Calculations on WSnS4 (space group Cm) with rVV10 yield a volume of 21.9 Å³ per atom.
Calculations on Au6In5Bi (space group R32) with r²SCAN yield a volume of 22.9 Å³ per atom.
With MACE-MPA-0 (machine-learned potential), we obtain for BeCuS2 (space group P-4m2) a volume of 16.3 Å³ per atom.
With r2SCAN+rVV10, we obtain for NbNi3 (space group R-3m) a volume of 12.0 Å³ per atom. Measurements on NbNi3 (Pmmn) find a volume of 12.32 Å³/atom (diffraction).
Calculations on FePd8CuNi (space group Cm) with r²SCAN yield a volume of 14.2 Å³ per atom.
With PET-OMat-S (machine-learned potential), we obtain for InFe3Ir4O14 (space group R-3m) (remark: not the ground state) a volume of 11.0 Å³ per atom.
With PBEsol, we obtain for Co8Li3ZnGe4 (space group I4/mmm) a volume of 11.1 Å³ per atom.
With MACE-MPA-0 (machine-learned potential), we obtain for Mn2Hg5 (space group P4/mbm) a volume of 22.0 Å³ per atom. Experimentally, Mn2Hg5 (P4/mbm) has a volume of 20.39 Å³/atom (diffraction).
Calculations on Cu2SiS3 (space group Imm2) with r²SCAN yield a volume of 17.4 Å³ per atom.
Calculations on HgZn3Se4 (space group P3m1) with PET-OMAD-S (machine-learned potential) yield a volume of 23.9 Å³ per atom.
Calculations on Zr3Ti2S10 (space group C2/m) with rVV10 yield a volume of 21.8 Å³ per atom.
With r²SCAN, we obtain for CoNi4Cu2 (space group C2/m) a volume of 10.8 Å³ per atom.